DFT results

KNa2SbBr6 [P4/m]; PET-MAD-S 1.6 (machine-learned potential) (remark: without LO-TO splitting); highest zone-center phonon frequency: 281 cm⁻¹
GeSc2Te4 [I-4m2]; LDA; lowest optical phonon at the zone centre (negative if imaginary): -29.07 cm⁻¹
SnPtS4, 2D sheet; PET-OMat-S (machine-learned potential) (remark: without LO-TO splitting); highest zone-center phonon frequency: 329 cm⁻¹
Sr2HfTaO6 [C2/m]; PBE; density: 7.667 g/cm³; mean distance to the nearest neighbour: 2.154 Å; lattice constant a: 9.994 Å; lattice constant b: 5.780 Å; lattice constant c: 5.803 Å; β of the conventional cell: 125.4 °
LiCu3Sn2 [P-3m1]; PET-MAD-S 1.6 (machine-learned potential); elastic constant C44: 24.52 GPa
Fe2MnPt3Ni2 [Cmmm]; r2SCAN (remark: doubtful: it includes the strain energy of another functional's geometry); formation energy: -0.29 eV per atom
InHg3O2 [Pmma]; PBE; density of states within about 0.4 eV of the Fermi level: 0.282 states/eV per atom
sylvanite (AuAgTe4); r2SCAN (remark: without LO-TO splitting); highest zone-center phonon frequency: 170 cm⁻¹ [experimental value: highest zone-centre phonon = 158 cm⁻¹ (300 K, polarized Raman)]
germanium-II; rev-vdW-DF2; volume: 20.0 Å³ per atom [experimental value: Ge (Fd-3m): volume = 22.64 Å³/atom (298 K, diffraction)]
A-type Lu2O3 [P-3m1]; MACE-MPA-0 (machine-learned potential); volume: 12.7 Å³ per atom [experimental value: Lu2O3 (I213): volume = 14.02 Å³/atom (diffraction)]
AlPN2 [P3m1], on the lattice of AlBN2; rev-vdW-DF2; density of states within about 0.4 eV of the Fermi level: 0.185 states/eV per atom
C40 CrSi2 [P6222], at 4.5 GPa; optB88-vdW; lowest optical phonon at the zone centre (negative if imaginary): 211.5 cm⁻¹